Crystal  Symmetry  System  Method  V/N [Å^3/atom]  measured
GaAl2As3  Imm2  at 1.5 GPa  PBEsol  22.4  -
Al2AsSb  R3m  -  PET-OMat-S (machine-learned potential)  26.8  -
monoclinic InGa3Al2N6  Cm  -1% (001) biaxial strain  PBE  11.9  -
Cd2SbI  P-6m2  at 0.5 GPa  PBEsol+SOC  28.7  -
hexagonal HfMoN2  P-6m2  -  PBEsol  10.5  -
orthorhombic LiSbSe2  Cmme  -  PET-OMat-S (machine-learned potential)  23.5  -
rhombohedral In4Ga3As7  R3m  R3m ordered phase, 14% dissimilar pairs  GFN1-xTB (tight binding)  25.7  -
CaF2-type NiSi2  -  -  PBEsol  13.0  volume = 13.17 Å³/atom (diffraction)